Simulation summary

| Formula | Space group | Case | Theory | Result | measured |
|---|---|---|---|---|---|
| S₄WZr | P222₁, No. 17 | - | GGA-PBE | density 4.053 g cm⁻³; average distance from each atom to its closest neighbor 2.317 Å | - |
| ordered Na₀.₅Li₀.₅Ta₀.₅Nb₀.₅O₃ | R3, No. 146 | - | GGA-PBEsol | density 5.853 g cm⁻³; average distance from each atom to its closest neighbor 1.969 Å; lattice constant a 5.341 Å; cell parameter along the c axis 13.77 Å; ⟨dNN⟩ (Na site, 12-fold coordination) 2.763 Å | - |
| AlCr₄CuS₈ | F-43m, No. 216 | -1.5% isotropic strain within the (001) plane | GGA-PBE | density 3.788 g cm⁻³; average distance from each atom to its closest neighbor 2.307 Å; minimum first-shell distance around S 2.284 Å; distance from S to its farthest first-shell neighbor 2.458 Å; lattice strain Δd/d0 of the (001) planes 1.399 % | - |
| HfLaNO₂ | I2₁2₁2₁, No. 24 | - | r²SCAN | density 8.747 g cm⁻³; average distance from each atom to its closest neighbor 2.169 Å; lattice constant a 5.844 Å; unit-cell parameter b 5.848 Å; cell parameter along the c axis 8.074 Å; ⟨dNN⟩ (Hf site, 6-fold coordination) 2.115 Å | - |
| beta-tin Ge | - | - | GGA-PBE | density 6.256 g cm⁻³; average distance from each atom to its closest neighbor 2.693 Å; lattice constant a 5.192 Å; cell parameter along the c axis 2.861 Å; ⟨dNN⟩ (Ge site, 6-fold coordination) 2.749 Å | Ge (diamond, Fd-3m): density 5.327 g/cm³ (298 K) |
| BaNb2Ta2O11 | R-3m | - | GGA-PBE | density 5.205 g cm⁻³; average distance from each atom to its closest neighbor 1.939 Å; lattice constant a 5.789 Å; cell parameter along the c axis 28.40 Å; ⟨dNN⟩ (Ta site, 4-fold coordination) 1.860 Å | - |
| CuSn₂ | I4/mmm, No. 139 | - | GGA-PBE | density 7.527 g cm⁻³; average distance from each atom to its closest neighbor 2.888 Å; lattice constant a 3.214 Å; cell parameter along the c axis 12.85 Å; ⟨dNN⟩ (Sn site, 12-fold coordination) 3.245 Å | - |
| In2Ga2As3F3 | R3 | - | LDA | density 4.986 g cm⁻³; average distance from each atom to its closest neighbor 2.267 Å; lattice constant a 6.446 Å; cell parameter along the c axis 18.07 Å; ⟨dNN⟩ (As site, 4-fold coordination) 2.613 Å | - |
| Ta₃W₅ | Pmmm, No. 47 | - | r²SCAN | density 18.28 g cm⁻³; average distance from each atom to its closest neighbor 2.767 Å; lattice constant a 3.211 Å; unit-cell parameter b 4.529 Å; cell parameter along the c axis 9.134 Å; ⟨dNN⟩ (W site, 8-fold coordination) 2.780 Å | - |
| CdS | P6₃/mmc, No. 194 | - | GGA-PBE | density 5.673 g cm⁻³; average distance from each atom to its closest neighbor 2.766 Å; lattice constant a 3.881 Å; cell parameter along the c axis 6.483 Å; minimum Cd–neighbor distance d_min 2.766 Å | CdS (wurtzite, zincblende): density 4.82 g/cm³ (300 K) |
| AgAsBa | P6₃/mmc, No. 194 | - | LDA | density 6.853 g cm⁻³; average distance from each atom to its closest neighbor 2.875 Å; lattice constant a 4.517 Å; cell parameter along the c axis 8.781 Å; ⟨dNN⟩ (Ba site, 12-fold coordination) 3.409 Å | a = 4.607, c = 8.915 Å (powder XRD) |
| Cl₆Cs₂MnTl | Fm-3m, No. 225 | - | GGA-PBEsol | density 4.162 g cm⁻³; average distance from each atom to its closest neighbor 2.704 Å; lattice constant a 10.56 Å; Cl-site bond distance averaged over the first neighbor shell 2.380 Å | - |
| ordered BaZr₀.₅Ti₀.₅O₃ | Fm-3m, No. 225 | +1.5% isotropic strain within the (001) plane | GGA-PBE | density 5.925 g cm⁻³; average distance from each atom to its closest neighbor 2.204 Å; minimum first-shell distance around O 1.977 Å; distance from O to its farthest first-shell neighbor 2.145 Å; lattice strain Δd/d0 of the (001) planes -0.913 % | - |
| AuGaSeTe | P4mm, No. 99 | - | r²SCAN | density 7.250 g cm⁻³; average distance from each atom to its closest neighbor 2.647 Å; lattice constant a 3.666 Å; cell parameter along the c axis 8.065 Å; ⟨dNN⟩ (Au site, 13-fold coordination) 3.470 Å | - |
| 2H-CuInO₂ | - | - | GGA-PBEsol | density 6.399 g cm⁻³; average distance from each atom to its closest neighbor 1.922 Å; lattice constant a 3.300 Å; cell parameter along the c axis 11.58 Å; ⟨dNN⟩ (In site, 6-fold coordination) 2.179 Å | - |
| HgSb | Pbca, No. 61 | - | LDA | density 9.564 g cm⁻³; average distance from each atom to its closest neighbor 2.751 Å; lattice constant a 6.581 Å; unit-cell parameter b 8.102 Å; cell parameter along the c axis 8.397 Å; ⟨dNN⟩ (Hg site, 5-fold coordination) 2.966 Å | - |
| S₂Se₆VW₃ | Pm, No. 6 | - | PBE+D3(BJ) | density 8.300 g cm⁻³; average distance from each atom to its closest neighbor 2.469 Å; lattice constant a 5.629 Å; unit-cell parameter b 3.249 Å; cell parameter along the c axis 12.47 Å; ∠(a, c) of the conventional cell 90.14 deg | - |
| AsIn₃Sb₂ | Cm, No. 8 | P1-type order, 50% pairs of dissimilar atoms | GGA-PBE | density 5.373 g cm⁻³; average distance from each atom to its closest neighbor 2.759 Å; lattice constant a 7.941 Å; unit-cell parameter b 13.76 Å; cell parameter along the c axis 7.955 Å; ∠(a, c) of the conventional cell 109.4 deg | - |
| CdO₃Zn₂ | C2, No. 5 | - | GGA-PBEsol | density 6.127 g cm⁻³; average distance from each atom to its closest neighbor 2.007 Å; lattice constant a 10.46 Å; unit-cell parameter b 4.729 Å; cell parameter along the c axis 6.694 Å; ∠(a, c) of the conventional cell 107.6 deg | - |
| YPbNI2 | P-6m2 | - | rVV10 | density 6.233 g cm⁻³; average distance from each atom to its closest neighbor 2.831 Å; lattice constant a 3.954 Å; cell parameter along the c axis 11.10 Å; ⟨dNN⟩ (N site, 3-fold coordination) 2.283 Å | - |
| F₄LiSc | R-3m, No. 166 | - | GGA-PBE | density 3.077 g cm⁻³; average distance from each atom to its closest neighbor 2.121 Å; lattice constant a 3.721 Å; cell parameter along the c axis 17.27 Å; ⟨dNN⟩ (Li site, 8-fold coordination) 2.333 Å | - |
| ordered AlSe₀.₂₅S₀.₇₅ | P3m1, No. 156 | - | PBE+D3(BJ) | density 2.654 g cm⁻³; average distance from each atom to its closest neighbor 2.346 Å; lattice constant a 3.589 Å; cell parameter along the c axis 15.88 Å; ⟨dNN⟩ (Al site, 4-fold coordination) 2.402 Å | - |
| Ag₂MgSc | Fm-3m, No. 225 | -2.4% isotropic strain within the (110) plane | GGA-PBEsol | density 6.635 g cm⁻³; average distance from each atom to its closest neighbor 2.805 Å; minimum first-shell distance around Sc 2.823 Å; distance from Sc to its farthest first-shell neighbor 2.880 Å; lattice strain Δd/d0 of the (110) planes 1.792 % | - |
| MnP-type AsFe | Pnma, No. 62 | - | GGA-PBE | density 8.018 g cm⁻³; average distance from each atom to its closest neighbor 2.337 Å; lattice constant a 5.469 Å; unit-cell parameter b 3.277 Å; cell parameter along the c axis 6.045 Å; ⟨dNN⟩ (As site, 8-fold coordination) 2.533 Å | density 7.85 g/cm³ (300 K), a = 5.442, b = 3.373, c = 6.028 Å (orthorhombic MnP-type, 300 K, Pnma setting, diffraction, on the paper's own axes) |